* SrBr2 (space group No. 225), lattice parameters set to SrCl2 values: SCAN calculated lowest direct bandgap 4.658 eV
* NiAs-type ScTe: MACE-MPA-0 (machine-learned potential) lowest optical phonon frequency at Γ (imaginary shown as negative) 110.8 1/cm
* rock salt SrO, pressure: 3 GPa: GW (G0W0@PBE) calculated lowest direct bandgap 5.004 eV [experimental value: SrO (NaCl type, Fm-3m) at ambient pressure: smallest direct gap 5.79 eV (single crystal, 2 K, direct gap at X point)]
* WC-type ZrS: DFT (PBEsol) (remark: without LO-TO splitting) maximum zone-center phonon frequency (no LO-TO splitting) 330 1/cm
* zinc-blende ZnSe (space group F-43m), +2% biaxial strain in the (110) plane: DFT (PBEsol) B_0 59 GPa [experimental value: unstrained ZnSe (zincblende, F-43m): bulk modulus 62.4 GPa]
* L12 Sn3La (space group No. 221): PET-OMAD-S (machine-learned potential) B_0 58 GPa [experimental value: bulk modulus 51.5 GPa (295 K, from elastic constants of the neutron phonon dispersion)]
* Zn2HgS2Te (space group No. 156): Stillinger-Weber (force field) (remark: without LO-TO splitting) maximum zone-center phonon frequency (no LO-TO splitting) 416 1/cm
* B20 CoSi, pressure: 4.5 GPa: DFT (PBEsol) (remark: without LO-TO splitting) maximum zone-center phonon frequency (no LO-TO splitting) 454 1/cm [experimental value: CoSi (B20 cubic, P213) at ambient pressure: highest zone-centre phonon 423.4 cm⁻¹ (single crystal, 40 K, inelastic neutron scattering)]
* ZrSiC2 (space group No. 156): DFT (PBEsol) (remark: doubtful) mean high-frequency relative permittivity 15.69, direction-averaged n(0) 3.961
* ordered Ge0.25Si0.75 (space group No. 156): HSE06@PBE calculated band-gap energy 0.93 eV
* B2 ZrRu (space group Pm-3m), at 8 GPa: r2SCAN meta-GGA electrical resistivity at 300 K 5.6 uOhm cm
* CuLuS2 (space group No. 156), lattice parameters set to ScCuS2 values: DFT (PBE) calculated lowest direct bandgap 2.002 eV